Calculated properties

* NiAs-type AlAs (P63/mmc), -1% biaxial strain in the (0001) plane: GFN1-xTB (tight binding) (remark: doubtful: it relaxed to a cell whose proportions differ from the given one's by over 8%) atomic volume 16.5 Å3/atom; vs measured: unstrained AlAs (F-43m): volume 22.67 Å³/atom (diffraction)
* Ba1 Bi1 S3 (P-1): MACE-MPA-0 (machine-learned potential) atomic volume 30.1 Å3/atom
* TiAu3 (Pm-3m): HISS atomic volume 17.7 Å3/atom
* Mg1 Sb2 (Cmce): SevenNet-l3i5 (machine-learned potential) atomic volume 28.8 Å3/atom
* Mn3FeB3C (Pm), +0.8% biaxial strain in the (001) plane: HSE06 (remark: doubtful: it relaxed to a cell whose proportions differ from the given one's by over 8%) atomic volume 9.1 Å3/atom
* NbTi2Si2C5 (P3m1): WC atomic volume 12.2 Å3/atom
* As1 Ba1 Cd1 F1 (P4/nmm), -1.5% [001] uniaxial strain: LDA atomic volume 21.7 Å3/atom
* Ga2 Mn1 O6 Pb2 (R-3m), external pressure of 5 GPa: PBEsol (remark: doubtful) atomic volume 12.7 Å3/atom
* In4AlN2As3 (Cm): LDA atomic volume 21.2 Å3/atom
* Fe1 Pd5 Sb1 (P4/mmm), -0.75% [110] uniaxial strain: PBEsol atomic volume 16.0 Å3/atom
* Mo1 Re2 Te6 (P-6m2): r2SCAN+rVV10 atomic volume 27.3 Å3/atom
* Al1 Ti3 (Pm-3n): SG4 atomic volume 16.3 Å3/atom; vs measured: Al1 Ti3 (P63/mmc): volume 16.72 Å³/atom (300 K, diffraction)
* Au2 In2 Sb1 (P-3m1), +1% (0001) biaxial strain: r²SCAN atomic volume 24.2 Å3/atom
* C1 Se2 (Pbcn), external pressure of 2 GPa: r2SCAN+D3(BJ) atomic volume 24.9 Å3/atom
* GaAlSTeSe (P1), -0.5% biaxial strain in the (100) plane: SevenNet-0+D3(BJ) (machine-learned potential) atomic volume 24.9 Å3/atom
* B19 TiAu martensite, +0.75% [010] uniaxial strain: PET-OMat-S (machine-learned potential) atomic volume 17.2 Å3/atom; vs measured: unstrained TiAu (Pm-3m): volume 17.23 Å³/atom (diffraction)
* Bi2 O2 Se1 (I4/mmm), -0.8% [100] uniaxial strain: HSE06 atomic volume 18.3 Å3/atom; vs measured: unstrained Bi2 O2 Se1 (I4/mmm): volume 18.49 Å³/atom (diffraction)
* CdGaSbSe (R3m): r²SCAN atomic volume 28.9 Å3/atom
* As3 B4 Sb1 (P-43m): SCAN+rVV10 atomic volume 14.7 Å3/atom
* Ba1 Pt4 Sm1 (F-43m): r²SCAN atomic volume 20.3 Å3/atom
* NiAs-type TiTe (P63/mmc), external pressure of 3 GPa: optB86b-vdW atomic volume 20.3 Å3/atom; vs measured: TiTe (P63/mmc) at ambient pressure: volume 20.34 Å³/atom (diffraction)
* Ca1 Cu3 Pd1 Zn2 (Fmm2), -0.8% (001) biaxial strain: r²SCAN atomic volume 15.0 Å3/atom
* Cs3SO4Cl (P-43m): SevenNet-l3i5 (machine-learned potential) atomic volume 27.8 Å3/atom
* YZr2Al4 (I4/mmm): SOGGA atomic volume 19.9 Å3/atom
* Cu4In2Sn (R-3m), at 6 GPa: PET-OMAD-S (machine-learned potential) atomic volume 15.8 Å3/atom
* C4H12Br4CuN2 (C2/c), at 12 GPa: SevenNet-0+D3(BJ) (machine-learned potential) (remark: doubtful: it relaxed to a cell whose proportions differ from the given one's by over 8%) atomic volume 8.6 Å3/atom
* Al1 Cu1 Ir1 Ni1 (Pmmm): PET-OMat-S (machine-learned potential) atomic volume 12.6 Å3/atom
* SnSi2 (Pmna): GFN1-xTB (tight binding) atomic volume 24.9 Å3/atom
* Pd5 Sr1 (F-43m): r²SCAN atomic volume 18.0 Å3/atom; vs measured: Pd5 Sr1 (P6/mmm): volume 18.37 Å³/atom (diffraction)
* MgMnSe2 (P4/mmm), at 2.5 GPa: LDA (remark: not the ground state) atomic volume 17.7 Å3/atom
* Al2 Ga6 N5 Sb3 (R3m): r²SCAN atomic volume 17.1 Å3/atom
* Ba1 Pd1 Sr3 (I4mm): HSE03 atomic volume 48.5 Å3/atom